Simulation summary

K3GeBS5 in P-1 / r2SCAN meta-GGA / net magnetic moment μ 0.0 μB/atom
AgHg2InS4 in I-42m / r²SCAN+rVV10 / E_form -0.4 eV per atom
Zr5TaN5H2 in R3m / r2SCAN meta-GGA / E_form -1.5 eV per atom
double perovskite barium manganese tungstate in Fm-3m / r²SCAN+U / V/N 14 Å3/atom
Zr6MoCl12 in R-3 / HSE06 hybrid DFT / calculated electronic band gap 1.4 eV
MgHgSn2P4 in I-4 / r²SCAN+rVV10 / lattice thermal conductivity κa at 300 K from r2SCAN BTE calculations 4.81 W/(m·K) / BTE-calculated b-direction phonon thermal conductivity κph at 300 K in r2SCAN 4.81 W/(m·K) / c-axis lattice thermal conductivity at 300 K from the Boltzmann transport equation with r2SCAN 3.84 W/(m·K) / Λ at κ_cum/κL = 0.5 (r2SCAN phonon BTE, 300 K) 125.8 nm / average lattice thermal conductivity κL at 300 K without isotope scattering (Boltzmann transport equation, r2SCAN) 4.61 W/(m·K) / Γ_4ph/Γ_total of heat-carrying phonons (r2SCAN+vdW, 300 K) 21 %
AgHg3(20-21) slab in P-6m2 / DFT-LDA / surface energy 0.5 J/m2
ordered In0.25Ga0.75N in P3m1, temperature: 300 / Boltzmann equation in PET-MAD, on a structure that the potential relaxed and DFT didn't / mean LTC at 300 K (phonon Boltzmann equation, machine-learned force field) 83.50 W/(m·K) / lattice thermal conductivity along the most conductive direction at 300 K from the Boltzmann transport equation with a machine-learned potential 96.20 W/(m·K) / lattice thermal conductivity along the least conductive direction at 300 K (BTE, machine-learned potential) 58.11 W/(m·K) / ratio of maximum to minimum directional lattice thermal conductivity at 300 K from the Boltzmann transport equation with a machine learning interatomic potential 1.66 / MLIP-BTE average κ_lat at 300 K with no isotope scattering 93.22 W/(m·K) / average phonon broadening relative to mode frequency at 300 K from the BTE with a machine-learning force field 0.30 % [experimental value: In0.25Ga0.75N (alloy, P63mc): thermal conductivity 2.8 W/(m K) (film, 608 nm, 295 K, time-domain thermoreflectance)]
Sc2Tc3Ni in P6_3/mmc / r2SCAN meta-GGA / V/N 16 Å3/atom
barium thorium oxide in Pnma / HSE06 hybrid DFT / net magnetic moment μ 0.0 μB/atom
Sc4Zr5 in R-3m / r2SCAN meta-GGA / net magnetic moment μ 0.0 μB/atom
LiAgIn2Te4 in I-4 / Meep, on r²SCAN+rVV10 with the gap of HSE06 / wire-grid polarizer extinction ratio at 248 nm 41.2 dB / wire grid polarizer transmission (248 nm) 42 %
KMoO3 in Pm-3m / r2SCAN meta-GGA / ρ0λ 14.1 10⁻¹⁶ Ω m² / minimum ρλ over the transport axes 14.1 10⁻¹⁶ Ω m² / resistivity scaling figure of merit ρ0 × λ (worst axis) 14.1 10⁻¹⁶ Ω m² / spin polarization of the current (negative for minority spin) 4 %
Na3Cu3SeS2 in Cmcm / r²SCAN+rVV10 / shear modulus 28 GPa
InSe in Pnnm / HSE06 hybrid DFT / calculated minimum direct band gap 1.86 eV [experimental value: InSe (rhombohedral, R3m): smallest direct gap 1.35 eV]
normal spinel magnesium aluminium oxide / r2SCAN meta-GGA / V/N 9 Å3/atom [experimental value: volume 9.87 Å³/atom (diffraction)]
Tl2CuCdScTe4 in R3m / HSE06 hybrid DFT / calculated electronic band gap 1.0 eV
ZnInPS in R3m / r²SCAN+rVV10 / E_form -0.6 eV per atom
Ag2HgGeTe4 in I-4 / r²SCAN+rVV10 / shear modulus 14 GPa / E-modulus 37 GPa
Sb2OSeS in C2/m / HSE06+D3 (remark: without LO-TO splitting) / maximum zone-center phonon frequency (no LO-TO splitting) 627 cm-1
BaY4Ge3Si2O17 in P-1 / HSE06 hybrid DFT / net magnetic moment μ 0.0 μB/atom
Al2Si2O7 in C2/m / r2SCAN meta-GGA / theoretical density 3.43 g/cm3 / signed distance to the hull of all other phases (positive above) 81 meV/atom / E_coh per atom 6.38 eV per atom [experimental value: Al2Si2O7 (metakaolinite): density 2.6 g/cm³ (298 K)]
Rb3Ag in P21/m, spin-orbit: if heavy / anisotropic Eliashberg theory in r²SCAN / r2SCAN superconducting critical temperature from the anisotropic Eliashberg equations with any spin–orbit coupling (SOC) correction applied 0.0 K
YRu3B2 in P6/mmm, (30-31) surface / r²SCAN+rVV10 / electron work function 4.1 eV